DFT results

Compound, Symmetry, System, Functional, Remark, Result, experimental value
rhombohedral SnS2, R-3m, -, r²SCAN+rVV10, -, density 3.932 g/cm^3; mean nearest-neighbor separation 2.569 Å; lattice constant a 3.651 Å; average distance from the Sn site to its 6 nearest neighbors 2.569 Å, "SnS2 (hexagonal, P-3m1): density 4.5 g/cm³"
Fe5GaCd2, P4/mmm, -, PBEsol, -, cell volume per atom 14 Å³/atom, -
Ti2CoPd3Ge3, Amm2, -, optB88-vdW, -, net magnetization 0.2 μ_B/atom, -
monoclinic Bi6S2Te7, C2/m, biaxially strained by -1.5% in the (100) plane, GW (G₀W₀@r²SCAN), -, "calculated direct gap E_g,dir 0.728 eV", -
cubic RhCu7, Fm-3m, -, r2SCAN, -, cell volume per atom 12 Å³/atom, -
orthorhombic Ba4CuAuSi6, Fmm2, -, SevenNet-0 (machine-learned potential), -, frequency of the lowest Γ-point optical mode (negative values denote imaginary frequencies) 41.03 cm-1, -
Sc2S3, Fddd, -, PBEsol, -, hole eff. mass (directional harmonic avg.) 0.425 m_0, -
orthorhombic ordered Cd0.25Hg0.25Zn0.5Te, Aem2, "Cm configuration, 62% heteroatomic pairs", MACE-MPA-0+D3(BJ) (machine-learned potential), -, enthalpy of formation -0.3 eV atom⁻¹, -
Co2AgCu2In, P-6m2, -, SevenNet-l3i5 (machine-learned potential), -, enthalpy of formation 0.3 eV atom⁻¹, -
monoclinic Fe2Co3Pd4, C2/m, -, PBEsol, -, net magnetization 1.4 μ_B/atom, -
orthorhombic Pt5Cu, Amm2, -, SevenNet-l3i5 (machine-learned potential), without LO-TO splitting, top zone-centre optical mode 160 cm-1, -
cubic BaInO3, Pm-3m, -, PBEsol, -, bulk modulus 114 GPa, -
tetragonal LaAuIn5, P4/mmm, -, WC, -, mean density of states in a window of roughly ±0.2 eV centred on E_F 0.439 states/eV per atom, -
rhombohedral Fe3Ge2, R-3m, parallel spin configuration, TASK, -, net magnetization 1.4 μ_B/atom, "Fe1.5Ge (alloy, Ni2In type, P63/mmc): saturation moment per atom 0.84 μB"
hexagonal Zr6FeBi2, P-62m, -, WC, -, mean density of states in a window of roughly ±0.2 eV centred on E_F 1.024 states/eV per atom, -
orthorhombic Co3GeSi, Cmcm, biaxially strained by -2.4% in the (001) plane, PBEsol, -, cell volume per atom 11 Å³/atom, -
cubic Pt7Co, Fm-3m, -, HSE06, doubtful, enthalpy of formation -0.3 eV atom⁻¹, -
cubic Sr2ZrTaO6, Fm-3m, -, PBEsol+U, -, mean density of states in a window of roughly ±0.2 eV centred on E_F 0.186 states/eV per atom, -
orthorhombic Pb3O4, Pbam, pressure: 3 GPa, PBEsol, -, hole eff. mass (directional harmonic avg.) 0.331 m_0, -
hexagonal Cs3Cl2Br, P-6m2, uniaxial strain ε = +1.6% along [0001], PBEsol, -, average strain perpendicular to the loading direction -0.537 %, -
SrMgAg2Au3, C2, on the lattice of CaMgAg2Au3, r2SCAN, -, mean density of states in a window of roughly ±0.2 eV centred on E_F 0.315 states/eV per atom; Hill shear modulus 29.64 GPa; isotropic Young's modulus in the Voigt–Reuss–Hill (VRH) scheme 81.02 GPa; Poisson's ratio (Hill) 0.367; polycrystalline longitudinal elastic wave velocity v_l 3.551 km/s; shear sound speed (polycrystalline) 1.629 km/s, -
ZrO2, C2/m, -, r2SCAN, -, cell volume per atom 15 Å³/atom, "ZrO2 (P21/c): volume 11.73 Å³/atom (298 K, diffraction)"
rhombohedral Mg2LaTaO6, R-3, pressure: 2.5 GPa, DD-RSH-CAM, -, strong-absorption onset (α = 10 μm⁻¹) 7.227 eV; reflectivity at 589 nm 9.260 %; n(589 nm) 1.875; k at 589 nm 0.000; n(193 nm) 2.287; k at 193 nm 0.000, -
trigonal ordered Al0.5Ga0.5N, P3m1, "P3m1 configuration, 12% heteroatomic pairs", PBEsol, -, total energy minus that of the P3m1 configuration in which 25% of pairs are unlike -0.908 meV per atom, -